{"compound": "Pb5ZnSeTe5", "space_group": "P3m1", "method": "HSE", "theoretical band gap [eV]": 1.05}
{"compound": "Sn2Hg2S3Te", "space_group": "R3m", "system": "on the lattice of Pb2Hg2S3Te", "method": "HSE", "theoretical band gap [eV]": 0.63}
{"compound": "akimotoite (magnesium metasilicate)", "system": "uniaxial strain ε = -3% along [1-100]", "method": "LDA", "theoretical band gap [eV]": 6.31, "observed": "unstrained MgSiO3 (enstatite, Pbca): band gap 8.8 eV (300 K, normal-incidence specular reflectance)"}
{"compound": "ZnBaSi", "space_group": "P6₃/mmc, #194", "system": "(10-10) plane strained biaxially by +1.2%", "method": "r²SCAN", "theoretical band gap [eV]": 0.00}
{"compound": "Na2AuCoO4", "space_group": "Pm", "system": "at 2 GPa", "method": "DD-r2SCANH", "theoretical band gap [eV]": 3.93}
{"compound": "InB₄PSb₄", "space_group": "I-4, #82", "method": "HSE", "theoretical band gap [eV]": 1.27}
{"compound": "InC₄Se₂F₂", "space_group": "P-1, #2", "method": "vdW-DF-C09", "theoretical band gap [eV]": 0.00}
{"compound": "vacancy-ordered double perovskite cesium hexachlorostannate", "method": "LAK", "theoretical band gap [eV]": 3.32, "observed": "band gap 3.9 eV (vacancy-ordered double perovskite)"}
{"compound": "In₆AsSb₅", "space_group": "Pmm2, #25", "system": "at the lattice parameters of Ga₆AsSb₅", "method": "M08-SO", "theoretical band gap [eV]": 2.46}
{"compound": "C₁₄H₈Hg₂I₄S₆", "space_group": "P-1, #2", "system": "(001) plane strained biaxially by +2.25%, remaining dimensions unchanged", "method": "r²SCAN", "theoretical band gap [eV]": 2.16}
{"compound": "MoTa₃N₂", "space_group": "P3m1, #156", "system": "(0001) plane strained biaxially by +1.5%", "method": "HSE", "theoretical band gap [eV]": 0.00}
{"compound": "Ga₃PtCd₃Ge₂", "space_group": "P-62m, #189", "system": "P = 3 GPa", "method": "HSE", "theoretical band gap [eV]": 0.00}
{"compound": "MnMoTa", "space_group": "Imma, #74", "method": "MVS", "theoretical band gap [eV]": 0.00}
{"compound": "AsS₃F", "space_group": "Pc, #7", "system": "at the lattice parameters of PS₃F", "method": "GLLB-SC", "theoretical band gap [eV]": 2.78}
{"compound": "TaNbMo12", "space_group": "R-3", "method": "vdW-DF2", "theoretical band gap [eV]": 0.00}
{"compound": "In5GaSe6", "space_group": "Cm", "system": "-1% biaxial strain in the (001) plane", "method": "optPBE-vdW", "theoretical band gap [eV]": 0.65}
{"compound": "In7As5Sb2", "space_group": "R3m", "method": "HSE", "theoretical band gap [eV]": 0.00}
{"compound": "GaNi₂Ti", "space_group": "P4/mmm, #123", "system": "(001) plane strained biaxially by -1.6%", "method": "HSE", "theoretical band gap [eV]": 0.00}
{"compound": "Pt₂B", "space_group": "Pnnm, #58", "system": "P = 8 GPa", "method": "r²SCAN", "theoretical band gap [eV]": 0.00}
{"compound": "Ta₂Ti₂Se₇Te", "space_group": "Pm, #6", "system": "at the lattice parameters of Hf₂Ta₂Se₇Te", "method": "r2SCAN+D3(BJ)", "theoretical band gap [eV]": 0.00}
{"compound": "Zr₂Si₃C₅", "space_group": "I-4m2, #119", "method": "rMS-RPBEl", "theoretical band gap [eV]": 0.00}
{"compound": "CuPS₃", "space_group": "P4₂/mnm, #136", "system": "P = 3 GPa", "method": "N12-SX", "theoretical band gap [eV]": 2.29, "observed": "CuPS3 (P42/mnm) at ambient pressure: band gap 2.2 eV (298 K, UV-vis diffuse reflectance)"}
{"compound": "Bi2Te3", "space_group": "C2", "method": "GW (G0W0 from r2SCAN)", "theoretical band gap [eV]": 0.85, "observed": "Bi2Te3 (Sb2Te3 type): band gap 0.13 eV (single crystal, 290 K, indirect, nearly intrinsic crystal, optical transmission)"}
{"compound": "CdSiO3", "space_group": "R-3", "method": "r²SCAN", "theoretical band gap [eV]": 3.04, "observed": "CdSiO3 (P21/c): band gap 5.1 eV (powder, 10 K, synchrotron UV-VUV luminescence excitation edge)"}
{"compound": "xenon", "space_group": "Fm-3m, #225", "system": "P = 4 GPa", "method": "r2SCAN+D3(BJ)", "theoretical band gap [eV]": 6.83, "observed": "Xe (solid, Fm-3m) at ambient pressure: band gap 9.33 eV"}
{"compound": "Pt₂TiS₂Se₄", "space_group": "P3m1, #156", "system": "P = 1 GPa", "method": "HSE06+D3(BJ)", "theoretical band gap [eV]": 0.00}
{"compound": "Ca₃GeO", "space_group": "Imma, #74", "system": "uniaxial strain ε = +2.25% along [010]", "method": "r²SCAN", "theoretical band gap [eV]": 0.29, "observed": "Ca3GeO (Imma): optical gap 0.8 eV (from a Tauc plot for a direct gap, at room temperature, by diffuse reflectance, on a pressed powder)"}
{"compound": "PbC2O4", "space_group": "C2/c", "system": "on the lattice of SnC2O4", "method": "HSE", "theoretical band gap [eV]": 4.34}
{"compound": "GaFe₁₂Ge₃", "space_group": "Imm2, #44", "system": "nonmagnetic calculation", "method": "SOGGA", "theoretical band gap [eV]": 0.00}
{"compound": "TiZr₃Se₈", "space_group": "Cmmm, #65", "method": "N12", "theoretical band gap [eV]": 0.00}
{"compound": "Pb₄GeS₄Se", "space_group": "R3m, #160", "system": "at the lattice parameters of Sn₄GeS₄Se", "method": "HSE", "theoretical band gap [eV]": 0.36}
{"compound": "Rb2LiBiF6", "space_group": "Fm-3m", "method": "HSE", "theoretical band gap [eV]": 6.41}